{"compound": "Pb6 S4 Se1 Te1", "space_group": "Cm, #8", "system": "neutral lead monovacancy (next to 3 S and 2 Te), supercell of 36 atoms", "method": "DSH", "calculated widest gap near the Fermi level [eV]": 1.263, "calculated gap between filled and empty levels [eV]": 1.263}
{"compound": "Ag1 C2 N2 Na1", "space_group": "R-3m, #166", "system": "cadmium incorporated on the silver sublattice, 1 out of 4", "method": "DFT (PBEsol)", "remark": "doubtful", "calculated widest gap near the Fermi level [eV]": 1.796}
{"compound": "Se1 Zn1", "space_group": "R3m, #160", "system": "neutral selenium monovacancy (site 4 of 4), supercell of 32 atoms", "method": "DD-r²SCANH", "calculated widest gap near the Fermi level [eV]": 2.703, "calculated gap between filled and empty levels [eV]": 2.703, "measured": "undoped Se1 Zn1 (zincblende, F-43m): band gap 2.67 eV"}
{"compound": "Al1 O4 W1", "space_group": "C2/m, #12", "system": "magnesium incorporated on the tungsten sublattice, 16.7% Mg substitution", "method": "hybrid DFT (HSE06)", "calculated widest gap near the Fermi level [eV]": 2.318, "calculated gap between filled and empty levels [eV]": 2.318}
{"compound": "cristobalite-type GeO2", "space_group": "P4_12_12, #92", "method": "PBE0@PBE", "calculated widest gap near the Fermi level [eV]": 6.133, "calculated gap between filled and empty levels [eV]": 6.133, "measured": "GeO2 (rutile, P42/mnm): band gap 4.68 eV (10 K, optical absorption)"}
{"compound": "CaGa4O7", "space_group": "C2/c", "system": "Mo substituting for Ga (site 2 of 2), 1 in 16", "method": "hybrid DFT (HSE06)", "calculated widest gap near the Fermi level [eV]": 3.099, "calculated gap between filled and empty levels [eV]": 0.899, "net spin moment of the cell [μB]": 1}
{"compound": "In1 K2 O4 Tl1", "space_group": "P2/m, #10", "method": "DFT (PBEsol)", "calculated widest gap near the Fermi level [eV]": 1.304, "calculated gap between filled and empty levels [eV]": 1.304}
{"compound": "Ag1 Cd1 K1 S2", "space_group": "P2/c, #13", "system": "neutral silver-on-cadmium antisite, supercell of 30 atoms", "method": "hybrid DFT (HSE06)", "calculated widest gap near the Fermi level [eV]": 1.873, "calculated gap between filled and empty levels [eV]": 0.743, "net spin moment of the cell [μB]": 1, "largest spin moment on one atom [μB]": 0.204, "measured": "undoped Ag1 Cd1 K1 S2 (alloy, P-3m1): band gap 1.92 eV (diffuse reflectance)"}
{"compound": "Bi1 I1 O4", "space_group": "Pca2_1, #29", "method": "r²SCAN+rVV10", "calculated widest gap near the Fermi level [eV]": 2.771, "calculated gap between filled and empty levels [eV]": 2.771, "measured": "optical gap 3.27 eV (indirect, hydrothermal photocatalyst powder, UV-vis diffuse reflectance Tauc)"}
{"compound": "Bi4Si3O12", "space_group": "I-43d", "method": "hybrid DFT (HSE06)", "calculated widest gap near the Fermi level [eV]": 5.374, "calculated gap between filled and empty levels [eV]": 5.374, "measured": "optical gap 4.35 eV (single crystal, transmission cut-off wavelength)"}
{"compound": "ordered Ga0.5Al1.5BP3", "space_group": "C2, #5", "system": "silicon incorporated on the phosphorus sublattice (next to 2 Al and 2 B), 1 out of 18", "method": "TASK", "calculated widest gap near the Fermi level [eV]": 0.631, "calculated gap between filled and empty levels [eV]": 0.074}
{"compound": "O7 Sc1 Ti2 Y1", "space_group": "C2, #5", "system": "nitrogen incorporated on the oxygen sublattice (site 3 of 4), 4.76% N substitution", "method": "hybrid DFT (HSE06)", "remark": "doubtful", "calculated widest gap near the Fermi level [eV]": 2.223}